{"formula": "Pt2Mo-type VNi2", "case": "(001) biaxial strain, ε = +3.6%", "xc": "MEAM (force field)", "remark": "doubtful: it relaxed to a cell whose proportions differ from the given one's by over 8%", "average volume per atom [Å³ per atom]": 12.7, "experiment": "unstrained VNi2 (Immm): volume = 11.57 Å³/atom (diffraction)"}
{"formula": "Fe2CoPd", "sg": "I4/mmm, #139", "xc": "PBEsol", "average volume per atom [Å³ per atom]": 12.0}
{"formula": "CaIrO3", "sg": "P6322", "xc": "PBEsol", "average volume per atom [Å³ per atom]": 13.4, "experiment": "CaIrO3 (Cmcm): volume = 11.34 Å³/atom (diffraction)"}
{"formula": "Ag2CuRu2", "sg": "I4/mmm, #139", "xc": "SevenNet-0 (machine-learned potential)", "average volume per atom [Å³ per atom]": 15.3}
{"formula": "Nb5Se4", "sg": "I4/m", "xc": "GFN1-xTB (tight binding)", "average volume per atom [Å³ per atom]": 18.1}
{"formula": "Ag2Al2STe3", "sg": "P1, #1", "case": "P1 chemical order, 50% hetero-pairs", "xc": "PBEsol", "average volume per atom [Å³ per atom]": 27.3}
{"formula": "CsMgBiBr6", "sg": "P-31c, #163", "xc": "PET-MAD-S 1.6 (machine-learned potential)", "average volume per atom [Å³ per atom]": 40.4}
{"formula": "Bi3Se3O2", "sg": "I4/mmm, #139", "case": "at 6 gigapascals", "xc": "SevenNet-0+D3(BJ) (machine-learned potential)", "average volume per atom [Å³ per atom]": 20.2}
{"formula": "PdTaF6", "sg": "Fm-3m, #225", "case": "at 4 gigapascals", "xc": "PBEsol", "average volume per atom [Å³ per atom]": 18.0}
{"formula": "Ti3Pd2PtIn3", "sg": "P-62m", "case": "+2.4% uniaxial strain along [0001]", "xc": "r2SCAN", "average volume per atom [Å³ per atom]": 17.7}
{"formula": "NpPd2Ge2", "sg": "I4/mmm", "xc": "PBEsol", "average volume per atom [Å³ per atom]": 17.7}
{"formula": "PtAsS", "sg": "P2_13, #198", "xc": "WC", "average volume per atom [Å³ per atom]": 17.6}
{"formula": "PbZn2O3", "sg": "Immm, #71", "case": "at 10 gigapascals", "xc": "HSE06", "average volume per atom [Å³ per atom]": 11.8}
{"formula": "ordered Mg0.5Zn0.5S", "sg": "P1, #1", "case": "Cm ordered phase", "xc": "PBEsol", "average volume per atom [Å³ per atom]": 20.8}
{"formula": "ZrNbMo2Cr4C4", "sg": "I4mm, #107", "xc": "HSE06", "average volume per atom [Å³ per atom]": 11.3}
{"formula": "Zr4Ta4SiGe3", "sg": "Pm, #6", "xc": "PET-OMAD-S (machine-learned potential)", "average volume per atom [Å³ per atom]": 17.9}
{"formula": "In3Ga4Sb3As4", "sg": "R3m, #160", "case": "(10-10) biaxial strain, ε = -3%", "xc": "r2SCAN", "average volume per atom [Å³ per atom]": 26.8}
{"formula": "Sb8SeS5Te6", "sg": "Pm, #6", "xc": "r2SCAN+D3(BJ)", "average volume per atom [Å³ per atom]": 28.8}
{"formula": "Cs2PtTeO6", "sg": "P-3m1, #164", "xc": "r2SCAN-L", "average volume per atom [Å³ per atom]": 19.4}
{"formula": "Nb6Cr5Ni", "sg": "Immm", "xc": "PBEsol", "average volume per atom [Å³ per atom]": 14.3}
{"formula": "Y5Si2O12", "sg": "C2/m", "xc": "r2SCAN", "average volume per atom [Å³ per atom]": 12.2}
{"formula": "Ti2Rh8Zn3InGa2", "sg": "I4/mmm", "xc": "PBEsol", "average volume per atom [Å³ per atom]": 13.8}
{"formula": "Cd3Zn5Se4Te4", "sg": "R3m, #160", "case": "uniaxially strained by -1.5% along [0001]", "xc": "PET-OMAD-S (machine-learned potential)", "average volume per atom [Å³ per atom]": 27.2}
{"formula": "TiNbSb", "sg": "P4/nmm, #129", "xc": "SCAN+rVV10", "average volume per atom [Å³ per atom]": 18.4}
{"formula": "PdAuIn2", "sg": "P-3m1, #164", "xc": "LAK", "average volume per atom [Å³ per atom]": 23.4}
{"formula": "Pt4Ni5", "sg": "I4/mmm, #139", "case": "(001) biaxial strain, ε = -0.8%", "xc": "PBEsol", "average volume per atom [Å³ per atom]": 12.5}
{"formula": "Zr3InN", "sg": "Pm-3m, #221", "case": "uniaxially strained by -2% along [001]", "xc": "AM05", "average volume per atom [Å³ per atom]": 18.0}
{"formula": "Ba2RhPdSn4", "sg": "Amm2", "xc": "r2SCAN", "average volume per atom [Å³ per atom]": 27.3}
{"formula": "MgCdZn2O4", "sg": "Pmm2, #25", "xc": "PBEsol", "average volume per atom [Å³ per atom]": 12.8}
{"formula": "HfPdPtAl", "sg": "F-43m, #216", "xc": "PBEsol", "average volume per atom [Å³ per atom]": 16.1}
{"formula": "WAl4", "sg": "I4/m", "xc": "LDA", "average volume per atom [Å³ per atom]": 14.8}
{"formula": "NaCdF3", "sg": "R3c, #161", "xc": "B3PW91", "average volume per atom [Å³ per atom]": 14.8}